Task: estimate the HSE06 result for the (110) face of tetragonal CoNi$_{3}$Cu$_{2}$ (P4mm) (5.2 Å film) (remark: doubtful: the cells may be in different spin or electronic states, so their differences needn't come from the stated change).
Answer: magnetic moment 0.77 μB/atom

Q: What does r²SCAN+rVV10 give for the (100) face of tetragonal Mn$_{4}$Co$_{3}$Ni (I4/mmm) (8.0 Å film)?
A: The N(E) within ~0.2 eV of E$_{F}$ is 0.485 states/eV per atom, the spin polarization around the Fermi energy is 7.40 % and the largest local spin magnetic moment μ$_{spin}$ is 3.760 μB.

Task: estimate the r2SCAN result for Sb at the As position (Sb$_\text{As}$) (next to 6 Ti) in hexagonal TiNbCAs (P-6m2) (1 in 8).
Answer: substitution energy 1.44 eV

Q: What does r2SCAN give for the (110) surface of YAl (Pm-3m) (10.1 Å film)?
A: The work function is 3.27 eV.

Task: estimate the HSE12 result for the (100) face of orthorhombic Mg$_{2}$MnSe$_{3}$ (Imm2) (8.4 Å film) (remark: not the ground state).
Answer: largest local spin magnetic moment μ$_{spin}$ 4.551 μB

Task: estimate the PBEsol result for Sb at the Pd position (Sb$_\text{Pd}$) (site 2 of 2) in D022 Pd$_{3}$In (6.67% Sb).
Answer: N(E) within ~0.4 eV of E$_{F}$ 0.418 states/eV per atom

Q: What does HSE06 give for the (100) face of monoclinic CrPd$_{2}$Au$_{6}$ (C2/m) (11.5 Å film) (remark: not the ground state; doubtful: it includes the strain energy of another functional's geometry)?
A: The E$_{surf}$ is 1.02 J/m^2.

Task: estimate the r2SCAN result for Hg at the Ag position (Hg$_\text{Ag}$) in trigonal ScAgSe$_{2}$ (P-3m1) (1 in 9).
Answer: lattice parameter a 3.911 Å, c lattice constant 6.660 Å, doped-site bond distance d$_{avg}$, averaged over the 6 nearest neighbours 2.944 Å and lattice volume change on a per-atom basis 1.130 %

Q: What does LDA give for the (100) face of tetragonal V$_{2}$In (I4/mmm) (6.3 Å film)?
A: The work function is 3.91 eV.

Q: What does MACE-MPA-0 (machine-learned potential) give for VWCo2Ge2 (Pmn21)?
A: The atomic volume is 13.1 A^3/atom.

Q: What does r2SCAN give for hexagonal platinum (P6$_{3}$/mmc)?
A: The atomic volume is 15.3 A^3/atom.
In experiments on Pt (Fm-3m), the volume is 15.08 Å³/atom (diffraction).

Task: estimate the r²SCAN+rVV10 result for monoclinic GeSi$_{5}$ (P2$_{1}$/m).
Answer: calculated band-gap energy 0.71 eV